According to GGA-PBEsol, the rocksalt LaAs(0 0 1) surface [Fm-3m] (9.2 Å slab) has a calculated energy gap of 0.00 eV.

At the HSE06@PBE level, hexagonal GaP shows a calculated energy gap of 2.16 eV. In the lab, GaP (P63mc) shows a band gap of 2.19 eV (nanostructure, film, 10 K, photoluminescence excitation).

According to PBE0@PBE, the tetragonal GaAlN2(1 0 0) surface [P-4m2] (14.1 Å slab) has a calculated energy gap of 4.14 eV.

According to r²SCAN+D3(BJ), a two-dimensional structure of rhombohedral Ga2TeSe [R3m] (1 ML) has a calculated energy gap of 1.66 eV. When GaTe0.5Se0.5 (alloy, monoclinic, C2/m) is measured, the band gap is 1.8 eV (nanostructure, photoluminescence).

At the HSE06@PBE level, monoclinic Bi3SbSeS2Te3 [Cm] shows a calculated energy gap of 0.94 eV.

At the r2SCAN meta-GGA level, tetragonal MgTaNbO6 [P-421m] shows a calculated energy gap of 2.85 eV.

According to HSE06 hybrid DFT, monoclinic ScAlN2 [C2] has a calculated energy gap of 2.14 eV.

At the B3LYP level, orthorhombic GeSe2 [Ibam] shows a calculated energy gap of 1.82 eV. When GeSe2 (amorphous) is measured, the optical gap is 2.1 eV (298 K).

According to HSE06 hybrid DFT, hexagonal MoSn2 [P6222] (remark: doubtful: the step to a band edge, which was taken from another method's bands, may not hold here) has a calculated energy gap of 0.78 eV.

According to GLLB-SC, the hexagonal PbCdSSe(10-10) surface [P63mc] (10.7 Å slab) has a calculated energy gap of 2.66 eV.

At the DFT-LDA level, Si3Ge3N8 [R-3m] shows a calculated energy gap of 1.77 eV.

According to HSE06 hybrid DFT, orthorhombic Ga2AlP3 [Imm2] has a calculated energy gap of 2.36 eV.

At the GGA-PBE level, the orthorhombic CuZnSn(1 1 0) surface [Fmmm] (4.5 Å slab) shows a calculated energy gap of 0.00 eV.

According to GGA-PBE, HfZrGeSi3N8 [Pm] has a calculated energy gap of 2.28 eV.

At the GGA-PBE level, the rhombohedral AlBAs2(11-20) surface [R3m] (3.7 Å slab) shows a calculated energy gap of 1.49 eV.

According to GGA-PBE, cubic Al4AsP3 [P-43m] has a calculated energy gap of 1.29 eV.

At the PBE+D3(BJ) level, a two-dimensional structure of monoclinic MgZnCl4 [P2/m] (2-layer stack) shows a calculated energy gap of 4.47 eV.

According to HSE03, a two-dimensional structure of monoclinic Sb2S3 [C2/m] (1 ML) has a calculated energy gap of 1.78 eV. In experiments on bulk Sb2S3 (orthorhombic stibnite, Pnma), the band gap is 1.7 eV (single crystal, optical absorption).

According to PBE0@PBE, the tetragonal MgZnO2(1 1 0) surface [P4/mmm] (10.7 Å slab) (remark: doubtful: the step to a band edge, which was taken from another method's bands, may not hold here) has a calculated energy gap of 3.65 eV. As measured, Mg0.5Zn0.5O (alloy) has a band gap of 4.5 eV (film, metastable solid solution).

At the GGA-PBEsol level, the tetragonal GeSi5(1 0 0) surface [I-4m2] (H-terminated 7.7 Å slab) shows a calculated energy gap of 1.07 eV.

At the PW91 level, rhombohedral Zn5S4Se [R3m] shows a calculated energy gap of 1.65 eV.

At the HSE06@PBE level, the orthorhombic CsCNS(1 0 0) surface [Pnma] (4.0 Å slab) shows a calculated energy gap of 5.18 eV.

According to GGA-PBEsol, the GaSb(1 1 0) surface (6.6 Å slab) (remark: doubtful: the gap is so narrow that the bands may be crossed or inverted) has a calculated energy gap of 0.14 eV. In the lab, bulk GaSb (sphalerite, F-43m) shows a band gap of 0.7 eV.

According to r2SCAN meta-GGA, scheelite-type AgO4I has a calculated energy gap of 0.45 eV. In the lab, it shows a band gap of 1.69 eV (direct).

According to GGA-PBE, trigonal AlBNP [P3m1] has a calculated energy gap of 1.29 eV.

At the HSE06@PBE level, the orthorhombic LiSi2N3(1 1 0) surface [Cmc21] (4.6 Å slab) shows a calculated energy gap of 4.58 eV. As measured, bulk LiSi2N3 (Cmc21) has a band gap of 6.4 eV (powder).

At the HSE06@PBE level, spinel ZnIn2O4 [Fd-3m] shows a calculated energy gap of 2.64 eV.

According to HSE06@PBE, trigonal Cd2SSe [P3m1] has a calculated energy gap of 1.60 eV.

According to GGA-PBEsol, the monoclinic In3GaN4(0 1 0) surface [Cm] (5.2 Å slab) has a calculated energy gap of 0.48 eV.

According to GGA-PBEsol, the cubic Li2S(1 1 0) surface (10.1 Å slab) has a calculated energy gap of 3.35 eV.

According to GGA-PBEsol, a (11-20) surface slab of ZrB2 (~8 Å thick, outermost Zr replaced by Sc) has a calculated energy gap of 0.00 eV.

At the HSE06 hybrid DFT level, tetragonal Ge [I41/amd] shows a calculated energy gap of 0.29 eV.